Crystal & Case & Functional & Remark & Result & expt. \\
\hline
wurtzite-stannite Cu$_2$MgSiS$_4$ & Ni incorporated on the Si sublattice (NiSi), 1 in 4 & HSE06 hybrid DFT & - & computed largest gap near E$_F$ 1.770 eV; computed electronic gap between occupied and empty levels 0.000 eV; total magnetization of the cell 2 μB; max. atomic spin moment m$_s$ 1.556 μB & undoped Cu2MgSiS4 (Pmn21): band gap 3.2 eV (powder, UV/Vis/NIR diffuse reflectance) \\
ferroelectric LN & neutral F interstitial (F$_{\mathrm{i}}$), 40-atom cell & GW (G0W0 from HSE06) & doubtful & computed largest gap near E$_F$ 3.390 eV & undoped LiNbO3 (trigonal, R3c): band gap 4.0 eV \\